At the linear response in PBEsol level, PaN2 (Fm-3m, No. 225) shows an EPC constant λ of 0.44.

At the r²SCAN level, skutterudite EuOs4Sb12 shows a magnetic moment per atom of 0.3 μB per atom. As measured, it has a saturation moment per atom of 0.353 μB (filled skutterudite, single crystal, printed per Eu).

According to Boltzmann equation in PET-MAD, on a structure that the potential relaxed and DFT didn't, K3Ba2Bi3 (I-42m) (temperature: 300) has a MLIP-BTE fraction of phonon thermal conductivity arising from intermode tunneling at 300 K of 30 %, a Γ_4ph/Γ_total of heat-carrying modes (300 K, BTE, ML potential) of 18 % and a cutoff MFP giving half of the total lattice thermal conductivity at 300 K by the BTE with a machine-learned force field of 13.9 nm.

At the r2SCAN+rVV10 level, La2O2(SO4) (C2/c) shows a formation energy of -3.0 eV atom⁻¹.

At the r²SCAN level, LiYCu2Al2 (Cmmm) shows a ρ(300 K) of 19 micro-ohm cm.

According to r²SCAN, Ta2WH2 (I4/mmm, No. 139) has a volumetric mass density of 15.82 g/cc, a ΔE vs. competing phases of 25 meV atom⁻¹ and a D(EF) of 0.19 per eV per atom.

According to r²SCAN, FeAu3 (P4/mmm, No. 123) has a root-mean-square Fermi speed ⟨v_F²⟩^(1/2) of 4.34 10⁵ m/s.

According to GGA-PBEsol, rock-salt HfN (compare: structure) has a PBEsol band gap of 0.00 eV. In the lab, HfN (Fm-3m) shows a band gap of 0 eV (a metal, no gap).